Calculated properties

PET-OMat-S (machine-learned potential) predicts that rhombohedral Pb4CdSTe4 [R3m] has a mean atomic volume of 32 A^3/atom.

DFT (PBE) gives karrooite (magnesium dititanate) [Cmcm] a mean atomic volume of 12 A^3/atom. In experiments on it, the volume is 11.37 Å³/atom (diffraction).

DFT (PBEsol) predicts that RbAuO2 [Cmcm] has a mean atomic volume of 22 A^3/atom. In experiments on RbAuO2 (Cmcm), the volume is 20.89 Å³/atom (diffraction).

PET-OMAD-S+D3(BJ) (machine-learned potential) gives cinnabar (mercury sulfide) [P3221] a mean atomic volume of 22 A^3/atom. In experiments on it, the volume is 23.55 Å³/atom (diffraction).

PET-MAD-S 1.6 (machine-learned potential) predicts that orthorhombic Hf2Ta3C5 [Immm] has a mean atomic volume of 12 A^3/atom.

SevenNet-l3i5 (machine-learned potential) gives tetragonal Co2HfSi2 [I4/mmm] a mean atomic volume of 13 A^3/atom.

r²SCAN+rVV10 gives zinc-blende SiGe a mean atomic volume of 21 A^3/atom.

SevenNet-0 (machine-learned potential) predicts that monoclinic CuAg2TeS3I [Cm] has a mean atomic volume of 25 A^3/atom.